{"compound": "Ca₅P₈", "space_group": "C2/m, monoclinic", "system": "-1% biaxial strain in the (001) plane", "method": "SevenNet-0 (machine-learned potential)", "mean atomic volume [A^3/atom]": 22.4}
{"compound": "Li₃SbS₃", "space_group": "R3̄, rhombohedral", "system": "-1% biaxial strain in the (0001) plane", "method": "r²SCAN", "reciprocal of the direction-averaged inverse hole effective mass [m_e]": 0.796, "energy relative to the unstrained structure [meV/atom]": 1.033, "mean in-plane stress (negative in compression) [GPa]": -0.722}
{"compound": "ordered CdS₀.₂Se₀.₂Te₀.₆", "space_group": "R3m, rhombohedral", "method": "GW (G0W0 from r²SCAN)", "calculated energy band gap [eV]": 1.03}
{"compound": "ScCr₄C₄", "space_group": "I4/m, tetragonal", "system": "+1% uniaxial strain along [110]", "method": "r²SCAN", "density of states N(E) averaged over approximately E_F ± 0.2 eV [states/eV per atom]": 0.738, "energy relative to the unstrained structure [meV/atom]": 0.525, "uniaxial tensile stress (negative in compression) [GPa]": 1.744}
{"compound": "NbW₈", "space_group": "I4/mmm, tetragonal", "method": "PBEsol", "mean atomic volume [A^3/atom]": 15.9}
{"compound": "PbCd₃S₄", "space_group": "Pm, monoclinic", "method": "r²SCAN", "formation energy from the elements [eV/atom]": -0.68}
{"compound": "As₂Te₅", "space_group": "C2/m, monoclinic", "system": "+2% biaxial strain in the (100) plane, other dimensions held", "method": "SOGGA", "density of states N(E) averaged over approximately E_F ± 0.2 eV [states/eV per atom]": 0.153}
{"compound": "Li₂Si₃O₇", "space_group": "Pbcm, orthorhombic", "system": "-0.8% uniaxial strain along [100]", "method": "HSE06", "cell parameter a [Å]": 5.940, "b [Å]": 4.899, "cell length c [Å]": 19.75, "mass per unit volume [g/cm3]": 2.428, "average nearest-neighbor distance [Å]": 1.654, "minimum first-shell coordination distance d_min of O [Å]": 1.578, "experiment": "Li2Si3O7 (Pbcm): a = 5.997, b = 4.869, c = 19.648 Å (298 K, diffraction, on the paper's own axes)"}
{"compound": "In3AsSb2", "space_group": "P-3m1", "system": "P-3m1 order with 33% unlike pairs", "method": "PBEsol", "mean atomic volume [A^3/atom]": 25.9}
{"compound": "ordered InTe₀.₅Se₀.₅", "space_group": "P3m1, trigonal", "method": "MS-B86bl", "remark": "doubtful: it includes the strain energy of another functional's geometry", "formation energy from the elements [eV/atom]": -0.39}
{"compound": "YSc₂Pd₃", "space_group": "P4/mmm, tetragonal", "method": "PET-OMat-S (machine-learned potential)", "modulus of rigidity (Hill average) [GPa]": 32.62, "Hill-averaged Young's modulus [GPa]": 88.31, "elastic stiffness coefficient c11 [GPa]": 136.1, "elastic stiffness coefficient c12 [GPa]": 82.21, "elastic stiffness coefficient c13 [GPa]": 81.46, "elastic stiffness coefficient c33 [GPa]": 143.8}
{"compound": "NbPt₂Al₃", "space_group": "P4/mmm, tetragonal", "method": "LDA", "mean atomic volume [A^3/atom]": 14.7}
{"compound": "ordered Cd₀.₆₂₅Hg₀.₃₇₅S", "space_group": "P3m1, trigonal", "system": "-1.6% biaxial strain in the (11-20) plane", "method": "HSE06", "calculated E_g (direct) [eV]": 1.231}
{"compound": "Ge2TiSiO8", "space_group": "Pmmm", "method": "PBEsol", "polycrystalline transverse sound velocity [km s⁻¹]": 5.157, "Debye temperature (elastic) [K]": 810.5}
{"compound": "α-CF₄", "space_group": "C2/c, monoclinic", "method": "HSE06+D3", "average nearest-neighbor distance [Å]": 1.325, "∠(a, c) of the conventional cell [deg]": 119.5, "minimum first-shell coordination distance d_min of F [Å]": 1.325, "largest F–ligand distance in the first coordination shell [Å]": 1.326}
{"compound": "Fe₆InGaB", "space_group": "P6̄, hexagonal", "system": "spins ferromagnetic", "method": "HSE06", "magnetization M [μB per atom]": 1.82}
{"compound": "TiV₄Nb", "space_group": "F4̄3m, cubic", "method": "PET-OMat-S (machine-learned potential)", "formation energy from the elements [eV/atom]": 0.00}
{"compound": "NpNi₂Ge₂", "space_group": "P4/mmm, tetragonal", "system": "+1.5% uniaxial strain along [001]", "method": "SevenNet-l3i5 (machine-learned potential)", "mean atomic volume [A^3/atom]": 16.3}
{"compound": "CoPtFe₆", "space_group": "P6̄m2, hexagonal", "method": "PBEsol+SOC", "remark": "not the ground state", "magnetization M [μB per atom]": 2.25}
{"compound": "Sc₄SeS₂", "space_group": "R3̄m, rhombohedral", "method": "SevenNet-0 (machine-learned potential)", "remark": "without LO-TO splitting", "maximum zone-center phonon frequency (no LO-TO splitting) [1/cm]": 249}
{"compound": "N", "space_group": "C2221", "method": "M06-SX", "calculated energy band gap [eV]": 10.30, "experiment": "N2 (Pa-3): optical gap = 8.5 eV (film, 6 K, VUV absorption)"}
{"compound": "ordered Sn₀.₇₅Ge₀.₂₅O₂", "space_group": "Immm, orthorhombic", "system": "-2.4% biaxial strain in the (001) plane", "method": "rigid-ion Morse (force field)", "mean atomic volume [A^3/atom]": 10.9}
{"compound": "PAt₃", "space_group": "R3̄, rhombohedral", "system": "on the lattice of AsAt3", "method": "r²SCAN+D3(BJ)", "elastic stiffness coefficient c33 [GPa]": 14.46, "elastic stiffness coefficient c44 [GPa]": 8.43, "Voigt-Reuss-Hill Poisson ratio ν_VRH": 0.171}
{"compound": "α-CuInSe₂", "method": "LDA", "remark": "doubtful: it includes the strain energy of another functional's geometry", "formation energy from the elements [eV/atom]": -0.40, "experiment": "formation enthalpy = -0.52 eV/atom"}
{"compound": "Ca4Zr3O10", "space_group": "I4/mmm", "system": "at 6 GPa", "method": "PBEsol", "reciprocal of the direction-averaged inverse hole effective mass [m_e]": 1.330}
{"compound": "FeSi₂", "space_group": "P6/mmm, hexagonal", "method": "LDA", "density of states N(E) averaged over approximately E_F ± 0.2 eV [states/eV per atom]": 0.539, "Fermi-surface average of v_F [10⁵ m/s]": 5.215, "spin polarisation near the Fermi level [%]": -27.05, "largest single-site spin moment (m_max) [μ_B]": 2.360, "structural energy difference relative to the Cmce form [meV/atom]": 757.2}
{"compound": "WMoRuCo₃", "space_group": "R3m, rhombohedral", "method": "MGGAC", "magnetization M [μB per atom]": 0.92}
{"compound": "cubic Ag₃PO₄", "method": "revTPSS", "median optical transition energy E_med [eV]": 6.581}
{"compound": "KBrI₆", "space_group": "C2/m, monoclinic", "method": "PBEsol", "calculated E_g (direct) [eV]": 1.078}
{"compound": "La3Mg4Y", "space_group": "P4/mmm", "method": "PBEsol", "mean atomic volume [A^3/atom]": 29.0}
{"compound": "MoAu₄", "space_group": "C2/m, monoclinic", "system": "+2% biaxial strain in the (010) plane, other dimensions held", "method": "r²SCAN", "density of states N(E) averaged over approximately E_F ± 0.4 eV [states/eV per atom]": 0.517, "largest single-site spin moment (m_max) [μ_B]": 2.327}
{"compound": "InGa2Al3Sb6", "space_group": "R3", "method": "r²SCAN", "mass per unit volume [g/cm3]": 4.889, "average nearest-neighbor distance [Å]": 2.676, "cell parameter a [Å]": 7.603, "cell length c [Å]": 21.69, "avg. NN distance at the Sb site (4 neighbors) [Å]": 2.697}